Si5C4Ge [Cm] | GGA-PBE | a-axis lattice constant 17.33 Å | b-axis length 3.199 Å | length of lattice vector c 4.668 Å | ρ 3.476 g/cm³ | ⟨d_NN⟩ 1.855 Å | interaxial angle β in the conventional cell 105.4 deg
BaSrTi2O6 (BST50) [P4mm] | HSEsol | calculated minimum direct energy gap 3.589 eV [measured: BaSrTi2O6 (alloy, Pm-3m): smallest direct gap = 3.96 eV (film, optical transmittance)]
HfZrCoP [Pm] | TPSS (remark: doubtful: it includes the strain energy of another functional's geometry) | formation enthalpy -0.96 eV atom⁻¹
YScO3 (yttrium scandate) [P6_3/mmc], ε_biax = -1.5% in the (0001) plane | GGA-PBE | a-axis lattice constant 3.528 Å | length of lattice vector c 12.56 Å | ρ 4.460 g/cm³ | ⟨d_NN⟩ 2.109 Å | shortest Y–X distance (X in the first shell) 2.292 Å | longest Y bond length in the first coordination shell 2.292 Å [measured: unstrained YScO3 (perovskite, Pnma): density = 4.931 g/cm³ (from unit-cell volume)]